{"compound": "CuAgGa2Br8", "space_group": "C2", "system": "at 4.5 GPa", "method": "r2SCAN meta-GGA", "lattice parameter a [Å]": 7.598, "length of lattice vector b [Å]": 10.46, "lattice parameter c [Å]": 7.707, "ρ [g/cm³]": 5.154, "average nearest-neighbour interatomic distance [Å]": 2.354, "shortest Ag nearest-neighbour distance [Å]": 2.572}
{"compound": "monoclinic bismuth sesquioxide", "method": "DFT (PBEsol)", "lattice parameter a [Å]": 5.853, "length of lattice vector b [Å]": 8.096, "lattice parameter c [Å]": 7.423, "ρ [g/cm³]": 9.515, "average nearest-neighbour interatomic distance [Å]": 2.168, "lattice angle β of the conventional cell [deg]": 112.4, "lab value": "a = 5.849, b = 8.166, c = 7.51 Å (monoclinic alpha, P21/c setting, on the paper's own axes), density 9 g/cm³ (bismite)"}